* rhombohedral Al2AsBi(11-20) surface (R3m, rhombohedral), slab thickness = 6.3 Å: DFT-LDA workfunction 4.97 eV
* trigonal GePd3Pt3Si2 (P31m, trigonal), V_Si⁰, 27 atoms/cell: GGA-PBE N(E) within ~0.4 eV of EF 0.355 states/eV per atom
* TiP-type zirconium monoarsenide, B_i⁰, arsenic-rich, 32 atoms/cell: r²SCAN ΔEf 2.54 eV
* tetragonal MoNTa (P4/nmm, tetragonal): RPBE N(E) within ~0.4 eV of EF 0.279 states/eV per atom
* tetragonal ordered PbSe0.5S0.5 (P4/mmm, tetragonal): rVV10+SOC volume per atom 28.8 Å3/atom
* Ge (P-3m1), In substituting for Ge, under -2% of biaxial strain in the (0001) plane, 1 in 36: GGA-PBE (remark: doubtful) c-axis length 6.780 Å, average bond length at the dopant site (4 nearest neighbors) 2.575 Å, atomic volume change ΔΩ/Ω0 0.414 %
* Ag2HgSiTe4 (I-42m), (100) surface, 9.4 Å film: GGA-PBEsol electron affinity (EA) 4.79 eV
* cubic nickel oxide(001) surface (Fm-3m, cubic), slab thickness = 4.1 Å: LDA+U (remark: not the ground state) maximum local spin moment 1.758 μ_B
* delta-titanium hydride (Fm-3m, cubic): GGA-PBE cell parameter a 4.422 Å [lab value: a = 4.454 Å (high-temperature form, above 37 C)]
* orthorhombic B2CoFe2Ni(110) surface (Fmm2, orthorhombic), slab thickness = 7.2 Å: GGA-PBE workfunction 4.47 eV
* orthorhombic O3PdSr2(100) surface (Immm, orthorhombic), slab thickness = 3.6 Å: GGA-PBE average nearest-neighbor distance 2.150 Å, slab thickness d between the centres of the outermost atoms 2.360 Å, shortest interatomic distance 2.056 Å
* monoclinic O4Pb3Sn (Pm, monoclinic): PBE0@PBE calculated smallest direct gap 3.012 eV
* Ti2AlC MAX phase (P63/mmc), (11-20) surface, 4.6 Å film: GGA-PBEsol N(E) within ~0.2 eV of EF 0.839 states/eV per atom
* orthorhombic germanium monosulfide: PBE0@PBE calculated energy band gap 2.29 eV [lab value: band gap 1.59 eV (single crystal, room-temperature absorption)]
* monoclinic MoReS4 (Pm, monoclinic), two-dimensional (2D) nanosheet, 2-layer-thick film: r2SCAN+D3(BJ)-ATM energy of cleavage 0.34 J m-2
* vacancy-ordered double perovskite rubidium hexachlorotitanate (Fm-3m, cubic): GGA-PBEsol volume per atom 27.0 Å3/atom [lab value: volume 27.13 Å³/atom (diffraction)]
* HfTiSi2O8 (I-4m2), neutral Si vacancy (site 1 of 2), 36-atom cell, from the pure elements: PET-OMat-S (machine-learned potential) ΔEf 13.52 eV
* Hf2GeSiO8 (I-4), neutral Hf vacancy (site 2 of 2), 24-atom cell, from the pure elements: DFT-LDA (remark: doubtful: it includes the strain energy of another functional's geometry) ΔEf 18.67 eV
* orthorhombic B2FeNi(010) surface (Pmn2_1, orthorhombic), slab thickness = 15.3 Å: revPBE (remark: doubtful) calculated energy band gap 0.00 eV
* monoclinic As4Ca2GaLiSr2 (Cm, monoclinic): GGA-PBE E_f -0.98 eV/atom
* NiCu2 (I4/mmm), neutral Ni-on-Cu antisite, 27-atom cell: GGA-PBE average outward displacement of the defect's nearest neighbors -0.009 Å, maximum host-atom displacement 0.012 Å
* orthorhombic CoNiSi2(110) surface (Pmm2, orthorhombic), slab thickness = 4.3 Å: GGA-PBEsol magnetic moment per atom 0.00 μB/atom
* tetragonal AlMn2Zn(110) surface (P4/mmm, tetragonal), slab thickness = 7.7 Å: GGA-PBE workfunction 4.08 eV
* 2H-tantalum disulfide, two-dimensional (2D) nanosheet, 3-layer-thick film: vdW-DF-cx workfunction 6.12 eV [lab value: TaS2 (P63/mmc): work function 5.6 eV]